[PBEsol+SOC] Y4P3Sb (Cmmm): density of states within about 0.2 eV of the Fermi level = 0.132 states/eV per atom
[optB86b-vdW] BaCoRhGe2 (I-4m2): density of states within about 0.2 eV of the Fermi level = 0.338 states/eV per atom
[rVV10] L12 Ni₃Co (Pm3̄m, #221): density of states within about 0.2 eV of the Fermi level = 1.602 states/eV per atom, mean Fermi velocity = 2.234 10⁵ m/s, spin polarisation near the Fermi level = -80.26 %, largest spin moment on one atom = 1.733 μB; vs expt.: Ni3Co (alloy, Fm-3m): ordered moment 1.9 μB (for Co, neutron diffuse scattering)
[LDA (VWN)] hexagonal Ta₃ZrN₄ (P6̄m2, #187), on the lattice of Ta3NbN4: density of states within about 0.2 eV of the Fermi level = 0.267 states/eV per atom
[GGA-PBEsol] ε-Ag3Sn (Pmmn), +2% biaxial strain in the (001) plane, other dimensions held: density of states within about 0.2 eV of the Fermi level = 0.256 states/eV per atom, energy relative to the unstrained cell = 9.387 meV/atom, mean in-plane stress, positive in tension = 3.862 GPa
[rVV10] Mo3S2Se4 (P-3m1): density of states within about 0.2 eV of the Fermi level = 0.487 states/eV per atom
[BLYP] orthorhombic NbNiCu₂ (Pmmn, #59): density of states within about 0.2 eV of the Fermi level = 0.619 states/eV per atom
[GGA-PBEsol] tetragonal HfAg₅ (P4/mmm, #123): density of states within about 0.2 eV of the Fermi level = 0.525 states/eV per atom
[r²SCAN] rhombohedral Pd₃Si₂ (R3̄m, #166): density of states within about 0.2 eV of the Fermi level = 0.441 states/eV per atom
[BEEF-vdW] tetragonal BaZnGa₂Mg (I4̄m2, #119), on the lattice of BaZnGa2Al: density of states within about 0.2 eV of the Fermi level = 0.451 states/eV per atom
[GGA-PBEsol] trigonal Ba₂SrCd₂ (P3̄m1, #164): density of states within about 0.2 eV of the Fermi level = 1.202 states/eV per atom, shear modulus (Hill average) = 9.08 GPa, Young's modulus (Hill average) = 23.16 GPa, elastic constant C11 = 28.37 GPa, elastic constant C12 = 13.58 GPa, elastic constant C13 = 10.55 GPa
[SOGGA] AgAu2Al (P63/mmc): density of states within about 0.2 eV of the Fermi level = 0.331 states/eV per atom
[r²SCAN] cubic Ta₃Ga (Pm3̄n, #223): density of states within about 0.2 eV of the Fermi level = 1.328 states/eV per atom
[LDA] PdB (Cmcm): density of states within about 0.2 eV of the Fermi level = 0.322 states/eV per atom, mean Fermi velocity = 5.622 10⁵ m/s
[vdW-DF-cx] orthorhombic Zr₂AuZn (Pmm2, #25): density of states within about 0.2 eV of the Fermi level = 0.973 states/eV per atom, mean Fermi velocity = 2.787 10⁵ m/s
[GGA-PBEsol] orthorhombic Ba₂Au₃Ga (Pmm2, #25): density of states within about 0.2 eV of the Fermi level = 0.548 states/eV per atom
[GGA-PBEsol] MgIrZn (Imma): density of states within about 0.2 eV of the Fermi level = 0.574 states/eV per atom, shear modulus (Hill average) = 66.24 GPa, Young's modulus (Hill average) = 172.0 GPa, Drude plasma energy (mean over directions) = 4.938 eV, resistivity times mean free path, ρλ (mean over directions) = 11.66 10⁻¹⁶ Ω m², Poisson's ratio (Hill average) = 0.298
[r²SCAN] cubic MnNiPtAl (F4̄3m, #216): density of states within about 0.2 eV of the Fermi level = 0.600 states/eV per atom, mean Fermi velocity = 5.095 10⁵ m/s, spin polarisation near the Fermi level = -46.07 %, largest spin moment on one atom = 3.947 μB
[PBEsol+SOC] orthorhombic FeGa (Cmcm, #63) (remark: not the ground state): density of states within about 0.2 eV of the Fermi level = 0.910 states/eV per atom, largest spin moment on one atom = 2.016 μB, largest orbital moment on one atom, in size = 0.075 μB
[GGA-PBEsol] TiPdZnIn (F-43m): density of states within about 0.2 eV of the Fermi level = 0.540 states/eV per atom, mean Fermi velocity = 3.823 10⁵ m/s, shear modulus (Hill average) = 28.05 GPa, Young's modulus (Hill average) = 78.67 GPa, elastic constant C11 = 140.7 GPa, elastic constant C12 = 131.1 GPa
[AM05] Au2In2PdSb (R3m): density of states within about 0.2 eV of the Fermi level = 0.428 states/eV per atom
[r2SCAN+SOC] CaPd2Ga3 (P6/mmm): density of states within about 0.2 eV of the Fermi level = 0.446 states/eV per atom
[optB88-vdW] tetragonal HfW₃ (P4/mmm, #123), on the lattice of HfNb3: density of states within about 0.2 eV of the Fermi level = 0.987 states/eV per atom, mean Fermi velocity = 4.894 10⁵ m/s
[LDA] YCuGa2Al4 (P4/mmm): density of states within about 0.2 eV of the Fermi level = 0.305 states/eV per atom